At the PBEsol+SOC level, GdVO4 (100) (I4_1/amd, #141) (3.6 Å thick) shows a CBM depth below vacuum of 4.02 eV. At the hybrid DFT (HSE06) level, a (100) film of AuIn3 (~10 Å thick, outermost In replaced by Cu) (remark: doubtful: the cells may differ in a second way, such as a distortion that only some of them made, so their differences needn't come from the stated change) shows a density of electronic states g(E) within roughly 0.2 eV on either side of the Fermi level of 0.402 states/eV per atom. At the r2SCAN+SOC level, CaPtAl4 (110) (Cmcm, #63) (8.1 Å thick) (remark: doubtful: the cells may differ in a second way, such as a distortion that only some of them made, so their differences needn't come from the stated change) shows a workfunction of 3.74 eV. At the PET-OMat-S (machine-learned potential) level, neutral antisite Pd on the Ni sublattice (PdNi) in Pd3Ni (P4/mmm, #123) (palladium-rich, 32 atoms/cell) shows a ΔE_f of 0.19 eV. According to DFT (r2SCAN), the neutral Cu vacancy (VCu) in Na2CuAs (Cmcm, #63) (32 atoms per supercell) (remark: doubtful) has a net spin magnetization integrated over the cell of 0.280 μ_B and a largest single-site spin moment (m_max) of 0.037 μ_B. At the vdW-DF-C09 level, neutral antisite Ga on the P sublattice (GaP) (site 1 of 3) in In5GaP3As3 (Cm, #8) (36-atom supercell, referenced to the pure elements) (remark: doubtful: it includes the strain energy of another functional's geometry) shows a ΔE_f of 1.91 eV. At the DFT (PBEsol) level, ZrRh3Ge2 (P6_3/mmc, #194) (remark: without LO-TO splitting) shows an ω_max(Γ) of 253 cm-1. According to HSE12, Pb substituting for Ag in HfZrAg (P4/nmm) (1 in 8) has a density of electronic states g(E) within roughly 0.4 eV on either side of the Fermi level of 0.635 states/eV per atom. According to DFT (PBEsol), neutral antisite Co on the Ir sublattice (CoIr) in IrCo3Al4 (P4/mmm, #123) (32 atoms per supercell) (remark: doubtful: the average over energy may be far from the value at the Fermi level itself, and can even change the other way) has a density of electronic states g(E) within roughly 0.4 eV on either side of the Fermi level of 0.446 states/eV per atom. At the PBEsol+U level, Cs2NpBr6 (Fm-3m, #225) shows a largest single-site spin moment (m_max) of 3.435 μ_B. According to DFT (r2SCAN), RuIrCo4 (010) (Amm2, #38) (3.9 Å thick) has a calculated band gap E_g of 0.00 eV. At the B3LYP level, a Sb atom occupying a Cd lattice site (SbCd) in Ag2CdSiSe4 (I-42m, #121) (1 of 4 replaced) (remark: doubtful) shows a net spin magnetization integrated over the cell of 0.250 μ_B and a largest single-site spin moment (m_max) of 0.099 μ_B. At the DFT (r2SCAN) level, RuCoGa2 (Fm-3m, #225) shows a mean atomic volume of 12.6 Å³/atom. At the r2SCAN+SOC level, the (100) surface of BaAuAl2Ge (I4mm) (8.9 Å film) (remark: doubtful) shows a density of electronic states g(E) within roughly 0.2 eV on either side of the Fermi level of 0.468 states/eV per atom. According to DFT (PBEsol), the (100) surface of MoGeSi (P4/nmm) (8.5 Å film) has a workfunction of 4.75 eV. According to DFT (PBEsol), RuW3Ni2Cu2Al8 (Fmmm, #69) has a speed of sound (shear waves, polycrystal) of 2.714 km/s and a θ_D from elastic constants of 380.5 K. According to MACE-MPA-0 (machine-learned potential), Pt5Cu4 (I4/mmm, #139) has a lowest optical phonon frequency at Γ (imaginary shown as negative) of 78.42 cm-1. At the hybrid DFT (HSE06) level, Ca2Sr6NiPd (Amm2, #38) shows a calculated band gap E_g of 0.00 eV. According to OFR2, Ti10AlGa (C2/m, #12) (remark: doubtful: it includes the strain energy of another functional's geometry) has an enthalpy of mixing ΔH_mix from the Cmmm end members Ti5Al and Ti5Ga of 0.885 meV atom⁻¹. At the hybrid DFT (HSE06) level, an Ag atom occupying a Cu lattice site (AgCu) in CuSiO3 (Pmma, #51) (1 of 8 replaced) (remark: not the ground state; doubtful) shows a calculated largest gap near E_F of 2.683 eV. As measured, undoped CuSiO3 (dehydrated dioptase, R-3) has a band gap of 3.52 eV (powder, 300 K, UV-VIS reflectance). At the DFT-LDA level, an As atom occupying a S lattice site (AsS) (site 4 of 5) in Mo2Re2S5Te3 (Pm, #6) (1 of 10 replaced) shows a density of electronic states g(E) within roughly 0.4 eV on either side of the Fermi level of 0.399 states/eV per atom. According to DFT (PBEsol), Mo3Co2PtAl2 (Pm, #6) has an a-axis lattice constant of 5.176 Å, a unit-cell edge length b of 4.328 Å and a lattice parameter c of 5.362 Å. According to DFT (r2SCAN), a Ge atom occupying a Sb lattice site (GeSb) (4-fold site) in Sr2Ir4InSb3 (C222, #21) (1 of 9 replaced) has a density of electronic states g(E) within roughly 0.4 eV on either side of the Fermi level of 0.530 states/eV per atom. According to hybrid DFT (HSE06), the neutral Br vacancy (VBr) in Ba2CN2BrI (Cm, #8) (28 atoms per supercell) has a calculated largest gap near E_F of 3.645 eV, a calculated gap between the highest occupied and lowest unoccupied levels of 0.717 eV, a net spin magnetization integrated over the cell of 1 μ_B and a largest single-site spin moment (m_max) of 0.027 μ_B. According to HISS, the neutral vanadium vacancy (Vac_V) (site 5 of 5) in V14MoIr (P4/mmm, #123) (32 atoms per supercell) has a density of electronic states g(E) within roughly 0.4 eV on either side of the Fermi level of 0.889 states/eV per atom. According to WC, Cd6Te3S2Se (Cm, #8) has a calculated band gap E_g of 0.34 eV. According to r2SCAN+rVV10, an Ir atom occupying a Pt lattice site (IrPt) in 1T-PtSe2 (P-3m1, #164) (1 of 18 replaced) has a density of electronic states g(E) within roughly 0.4 eV on either side of the Fermi level of 0.161 states/eV per atom. According to DFT (r2SCAN), Ga substituting for Al in Ti3Ir2NiAl3 (P-62m) (1 in 9) has an a-axis lattice constant of 7.114 Å, a lattice parameter c of 3.016 Å, an average distance from the dopant site to its 2 nearest neighbors of 2.412 Å and a change in average atomic volume of -0.136 %. According to MACE-MPA-0 (machine-learned potential), a Cu atom occupying a Ni lattice site (CuNi) (next to 1 La, 4 Ni, 3 Sn and 3 Y) in LaYNi4Sn2 (P-6m2, #187) (1 of 16 replaced) has a substitutional energy of 0.08 eV. According to PET-OMat-S+D3(BJ) (machine-learned potential), a Si atom occupying a Sb lattice site (SiSb) (site 5 of 6) in InGaSb2 (Pm, #6) (1 of 12 replaced) has a substitutional energy of 0.62 eV. According to DFT-LDA, Y3Au2Al (P4/mmm) has a density of electronic states g(E) within roughly 0.4 eV on either side of the Fermi level of 0.659 states/eV per atom. At the r2SCAN+D3(BJ)-ATM level, the neutral Hg vacancy (VHg) (site 2 of 2) in HgZn3S4 (R3m, #160) (48-atom supercell, referenced to the pure elements) (remark: doubtful: it includes the strain energy of another functional's geometry) shows a ΔE_f of 2.10 eV.